Calculated properties

## AlScGaInO6 in R3, No. 146
DFT (LDA) results
remark: doubtful: it includes the strain energy of another functional's geometry
ΔH_mix relative to InGaAl2O6 (R3) and InGaSc2O6 (R3): 20.49 meV/atom

## Li2TiO3 in C2/c, (010) surface, 4.3 Å film
DFT-PBEsol results
EA: 3.85 eV

## O1-NiO2 in P-3m1, sheet, 3 layers
PBE+D3(BJ) results
theoretical Eg (direct): 1.188 eV

## InYSSe2, sheet
WC results
remark: doubtful
EA: 5.09 eV

## Ni3Fe in Pmmn
MACE-MPA-0 (machine-learned potential) results
atomic volume: 11.1 A^3/atom
lab value: Ni3Fe (Pm-3m): volume = 11.14 Å³/atom (diffraction)

## Ni2Co3Si10 in P-1, No. 2, point defect Cu_{Ni}, substituted fraction x = 1/4
DFT (LDA) results
lattice parameter along the a axis: 3.748 angstrom
lattice constant b: 6.505 angstrom
cell parameter along the c axis: 8.375 angstrom
average bond length at the dopant site (8 nearest neighbors): 2.354 angstrom
ΔV/V (per-atom volumes): 0.769 %

## LaKSiS4 in P21/m, No. 11, point defect Y_{La}, substituted fraction x = 1/4
DFT (r2SCAN) results
lattice parameter along the a axis: 6.564 angstrom
lattice constant b: 6.625 angstrom
cell parameter along the c axis: 8.680 angstrom
average bond length at the dopant site (6 nearest neighbors): 2.809 angstrom
ΔV/V (per-atom volumes): -1.026 %

## CdPbSSe (10-10) surface in P63mc, No. 186, 10.7 Å thick film
DFT (r2SCAN) results
theoretical energy band gap: 1.84 eV

## TiBaO3 in Pm, No. 6, point defect Sr_{Ba}, substituted fraction x = 1/6
MACE-MPA-0 (machine-learned potential) results
energy of substitution: -0.25 eV

## Zr2CS MAX phase in P63/mmc, neutral S vacancy, 32-atom cell
DFT-PBEsol results
mean outward relaxation of the nearest neighbours around the defect: 0.007 angstrom
largest host-atom relaxation distance: 0.026 angstrom

## w-BN in P63mc, No. 186, point defect N_{i}^{0}, 36-site supercell
r²SCAN+rVV10 results
total magnetic moment per cell: 1 Bohr magnetons
maximum site-projected spin moment: 0.324 Bohr magnetons

## Co2Rh in P-3m1, No. 164
RPBE results
D(E) averaged from about 0.2 eV below to about 0.2 eV above EF: 1.217 states/eV per atom
avg. Fermi velocity vF: 3.206 10⁵ m/s
spin polarisation near the Fermi level: -52.88 %
maximum site-projected spin moment: 1.841 Bohr magnetons

## CaC2-type LuC2 in I4/mmm, (100) surface, 3.5 Å film
revPBE+D3(BJ) results
work function Φ: 3.59 eV

## Pb4HfZrSn2O12 in Amm2
r²SCAN+rVV10 results
remark: doubtful: it includes the strain energy of another functional's geometry
ΔH_mix relative to Pb2ZrSnO6 (Pmm2) and Pb2HfSnO6 (Pmm2): 0.076 meV/atom

## TiMoS4 in P-6m2, Bi substituting for S (next to 3 Ti), 1 in 16
DFT-PBE results
remark: doubtful: it includes the strain energy of another functional's geometry
energy of substitution: 1.46 eV

## chalcopyrite ZnGeAs2 in I-42d, No. 122, point defect V_{Zn}^{0}, supercell size: 32 atoms, reference: pure elements
DFT-PBE results
E_f: 2.02 eV